Calculated properties

Compound & Space group & System & Method & Remark & Result & expt. \\
\hline
La$_3$Tl$_3$S$_3$TeSe$_2$ & Cm, #8 & +3.6% [100]/[010] shear strain & HSE06 & - & theoretical band gap E$_g$ 2.39 eV & - \\
La2CP3 & Imm2 & - & r2SCAN & - & heat of formation -0.78 eV atom⁻¹ & - \\
BAl$_3$N$_3$Sb & P3m1, #156 & - & RPA@r2SCAN & - & heat of formation -0.72 eV atom⁻¹ & - \\
Cu4Si & Cmmm & - & PET-MAD-S 1.6 (machine-learned potential) & - & heat of formation 0.06 eV atom⁻¹ & - \\
Ba$_3$Lu$_2$O$_7$ & I4/mmm, #139 & +1% (110) biaxial strain & r2SCAN & - & ε$_{zz}$ (z normal to the (110) plane) -0.758 % & - \\
LaInSiGe & P3m1 & - & PBEsol & - & heat of formation -0.47 eV atom⁻¹ & - \\
TiPd$_5$P & P4/mmm, #123 & - & LDA & doubtful: it includes the strain energy of another functional's geometry & heat of formation -0.63 eV atom⁻¹ & - \\
orthorhombic SiS$_2$ & Ibam, #72 & ε_[100] = -1%, uniaxial & HSE06+D3 & - & cell length a 5.510 Å; b 10.23 Å; c 5.534 Å; ρ$_{calc}$ 1.963 g cm⁻³; mean nearest-neighbor separation 2.125 Å; minimum distance from S to its nearest neighbors 2.125 Å & SiS2 (Ibam): a = 5.564 Å (structure determination, on the paper's own axes); unstrained SiS2 (Ibam): density 2020 kg/m³ (298 K) \\
LaAuO & P4/nmm, #129 & - & PBEsol & - & K$_0$ 84 GPa & - \\
Ta$_2$Se & P4/nmm, #129 & +3% (001) biaxial strain, out-of-plane dimension fixed & r2SCAN+D3(BJ) & without LO-TO splitting & highest optical phonon frequency at Γ 219 cm^-1 & - \\
YHfTaO$_6$ & P4$_2$nm, #102 & - & PBEsol & - & elastic stiffness c13 137.3 GPa; elastic stiffness c33 436.9 GPa; elastic stiffness c44 78.28 GPa; Poisson's ratio (Voigt–Reuss–Hill average) 0.309; longitudinal sound velocity v$_l$ (polycrystalline) 6.416 km s⁻¹; v$_t$ (polycrystal) 3.371 km s⁻¹ & - \\
ZnLaCoAl2 & P4/mmm & - & SevenNet-l3i5 (machine-learned potential) & without LO-TO splitting & highest optical phonon frequency at Γ 498 cm^-1 & - \\
CdZn$_4$SSe$_4$ & I$\bar{4}$m2, #119 & - & PET-OMAD-S+D3(BJ) (machine-learned potential) & - & K$_0$ 67 GPa & - \\
Ni4Au & C2/m & - & EAM (force field) & - & lowest q = 0 optical phonon frequency ν$_{opt}$ (minus sign if imaginary) 47.29 cm^-1 & - \\
TiZrV$_2$N$_4$ & P3m1, #156 & lattice fixed to that of TiNbV$_2$N$_4$ & r2SCAN & - & theoretical band gap E$_g$ 0.00 eV & - \\
ZrNi2Sn & P63/mmc & on the lattice of ZrNi2Al & r2SCAN & - & intrinsic resistivity at 300 K 27.9 micro-ohm cm & - \\
SrMnCoP$_2$ & I$\bar{4}$m2, #119 & - & PET-OMat-S (machine-learned potential) & - & elastic stiffness c44 42.90 GPa; Poisson's ratio (Voigt–Reuss–Hill average) 0.231; longitudinal sound velocity v$_l$ (polycrystalline) 5.164 km s⁻¹; v$_t$ (polycrystal) 3.055 km s⁻¹; Debye temperature Θ$_D$ from the average sound velocity 393.0 K & - \\
LaCu$_2$AsP & I4mm, #107 & - & SCAN & - & DOS within ~0.2 eV of E$_F$ 0.314 states/eV per atom & - \\
Cs$_2$Rb$_2$K$_3$NaS$_4$ & Fmm2, #42 & - & LDA & - & electron effective mass m* 0.29 m0 & - \\
MnCo2Pd & P4mm & at 3 GPa & r2SCAN+rVV10 & - & DOS within ~0.2 eV of E$_F$ 0.619 states/eV per atom; average electron speed at the Fermi level 3.377 10⁵ m/s; spin polarization around the Fermi energy -55.72 %; maximum local spin moment 3.775 Bohr magnetons & - \\
ScSbO3 & R3m & - & vdW-DF-C09 & - & heat of formation -2.54 eV atom⁻¹ & - \\
layered antiperovskite Na$_4$OI$_2$ & - & - & LDA & doubtful: it includes the strain energy of another functional's geometry & heat of formation -1.51 eV atom⁻¹ & - \\
InGa$_5$BN$_7$ & R3m, #160 & - & r2SCAN & - & theoretical smallest direct gap 0.970 eV & - \\
Ta$_4$CO & C2/m, #12 & - & r2SCAN & - & mean distance between the oxygen site and the 6 closest atoms 2.233 Å & - \\